1. BaCrO3 (#194): r2SCAN+rVV10 density 5.85 g/cm³, cohesive energy 5.59 eV/atom, states at Fermi level 0.45 per eV per atom
2. barytocalcite Ba0.5Ca0.5CO3: r²SCAN density 3.70 g/cm³, energy above competing phases -3 meV/atom, cohesive energy 6.08 eV/atom; vs expt.: density 3.66 g/cm³ (barytocalcite)
3. LiIrO3 (Fddd): r²SCAN (remark: the magnetic order is undecided) net moment 0.40 μB/atom
4. Y2OsTl (#123): r²SCAN energy of formation -0.36 eV/atom
5. Ru9B7P (#6): r²SCAN energy of formation -0.29 eV/atom
6. Ba2LaPaO6 (P21/c): r²SCAN theoretical least direct gap 3.84 eV
7. Cs4Al3F13 (#123): r²SCAN net moment 0.00 μB/atom
8. KBiSe2 (#166): HSE06 theoretical least direct gap 2.10 eV; vs expt.: KBiSe2 (alloy, Fm-3m): band gap 0.84 eV (diffuse reflectance)
9. BaMgO2 (#152): HSE06 theoretical least direct gap 4.87 eV, density 4.76 g/cm³, energy above competing phases 43 meV/atom
10. CaNiMn2O5 (#57): r2SCAN+U density 5.04 g/cm³, energy above competing phases 62 meV/atom
11. (Cl3)(AsF6) (#13): r2SCAN+D4 theoretical least direct gap 2.55 eV
12. NaIn4Br5 (Amm2): the Wannier-Mott model (on r2SCAN's masses and permittivity) (remark: by the Wannier-Mott model) theoretical binding energy of the exciton that the optical gap counts 0.08 eV
13. Li2CrMoS4 (P2/m): r²SCAN largest atomic moment 2.69 μB, magnetisation 0.00 T
14. MgSiF6 (R-3): HSE06 theoretical least direct gap 10.41 eV
15. Th3Mn2Co2Si4 (#71): r²SCAN largest atomic moment 3.53 μB, magnetisation 0.00 T, size of the spin polarisation at Fermi level 0.0 %, lead of parallel spins over the best other order -129 meV per magnetic atom
16. Cs2YF6 (#225): r²SCAN energy of formation -3.15 eV/atom
17. 2H-LiTaS2: BEEF-vdW net moment 0.00 μB/atom
18. CsNaO (#129): r²SCAN density 4.45 g/cm³, energy above competing phases 12 meV/atom, cohesive energy 2.76 eV/atom
19. LiCuS (#62): r2SCANh theoretical least direct gap 2.13 eV, density 4.16 g/cm³
20. Ti3MoC2Se2 (#186), spin-unpolarized: PBE density 6.45 g/cm³, cohesive energy 6.19 eV/atom, states at Fermi level 0.58 per eV per atom
21. Cs2CuBeF6 (#166): r²SCAN volume 22.0 Å³/atom
22. TlVMoCl6 (#156): r2SCAN+U energy of formation -1.34 eV/atom
23. Cr2ThO6 (#12): r²SCAN largest atomic moment 1.66 μB, magnetisation 0.00 T, lead of parallel spins over the best other order -6 meV per magnetic atom
24. Mg3Ta6O11 (#164): PBE volume 12.1 Å³/atom